First-principles data

[r2SCAN] TaNi2Pd in I4/mmm, neutral Ni vacancy, Ni-rich: formation energy E_f = 1.92 eV
[PBEsol] LaWSbO6 in P21/c: shear elastic modulus = 33 GPa, Young's modulus E = 84 GPa
[r2SCAN+rVV10] Tc₃Mo₃RbCsSb₃Se₃ in P2₁/m: E_form = -0.47 eV/atom
[r2SCAN+rVV10] MgNaGeSe₃ in C2/m: average volume per atom = 24.0 Å³/atom
[r2SCAN+rVV10] Sc₃Te₄ in Cmmm: shear elastic modulus = 35 GPa, Young's modulus E = 86 GPa
[HSE06] Ba3CaMgSi2N6 in Fdd2: calculated E_gap = 2.89 eV
[r2SCAN] CsRuC₃N₃ in Fm-3m, spin-restricted: E_form = -0.25 eV/atom
[an estimate of Ce³⁺'s light (PBEsol ΔSCF and a learned potential's force constants, scaled to measurement)] Ca₃Ba₃Li₈Si₄N₁₂ in C2: estimated E_em (Ce³⁺, 5d→4f) = 1.98 eV
[r2SCAN+rVV10] TaNaSe₂ in R3m: ρ = 7.56 g cm⁻³, decomposition energy ΔE_d (compound minus competing phases) = 7 meV/atom, cohesive energy per atom = 4.82 eV/atom
[r2SCAN] Hf₈Li₁₅N₁₆ in P3m1, Hᵢ defect: H binding energy (one added atom) = 1.24 eV, volume change on inserting one H atom = 1.8 Å^3, net spin moment change of the simulation cell after inserting one hydrogen atom = 0.00 μ_B
[derived from HSE06, and from the study of self-trapping (r2SCAN, with the carrier's self-interaction removed), with any spin-orbit correction] MgK₂S₂ in Ibam: calculated bandgap with any SOC correction, minus the depth of the hole polaron level = 2.86 eV
[HSE06, as a correction to r2SCAN+rVV10] CsGaSe₂O₈ in P-3, (0001)-oriented surface, against: Si: HSE06 ionisation potential (IP) = 6.86 eV, HSE06 electron affinity = 1.50 eV
[PBEsol] AgTi₂C in P-3m1: ρ = 6.48 g cm⁻³, decomposition energy ΔE_d (compound minus competing phases) = 22 meV/atom, density of states at the Fermi energy = 0.46 per eV per atom
[HSE06] ZnCu₂SiSe₂S₂ in C2: E_form = -0.62 eV/atom
[r2SCAN+rVV10] La4YON4 in C2/m, (101) surface: vacuum work function = 1.90 eV
[r2SCAN] Pt₃Ca₇ in P6₃mc: total magnetic moment per atom = 0.00 μ_B/atom
[r2SCAN+U] Ge4V2O13 in C2: ρ = 3.35 g cm⁻³, decomposition energy ΔE_d (compound minus competing phases) = 95 meV/atom
[HSE06] Mo₂Nb₃NaO₁₄ in R32: calculated minimum direct energy gap = 4.45 eV, calculated band gap with SOC = 4.15 eV, ρ = 3.67 g cm⁻³, decomposition energy ΔE_d (compound minus competing phases) = 45 meV/atom
[r2SCAN] Pt₈OsCo₂₃ in Amm2, (010)-oriented surface: vacuum work function = 4.87 eV
[r2SCAN, for its lowest face] Ti₃Sc₂RbN₆ in P-3m1: work function Φ = 2.46 eV
[HSE06] Ga₅Li₃N₆ in Cm: total magnetic moment per atom = 0.00 μ_B/atom
[RPBE] CuHf4S8 in Pmma, (110) surface: adsorption energy of CO calculated with the RPBE functional = -0.47 eV
[r2SCAN] Mo₃MgTe₄ in P-1: bulk modulus B_0 = 47 GPa
[HSE06] GaTi2VO8 in Cmce: calculated E_gap = 2.43 eV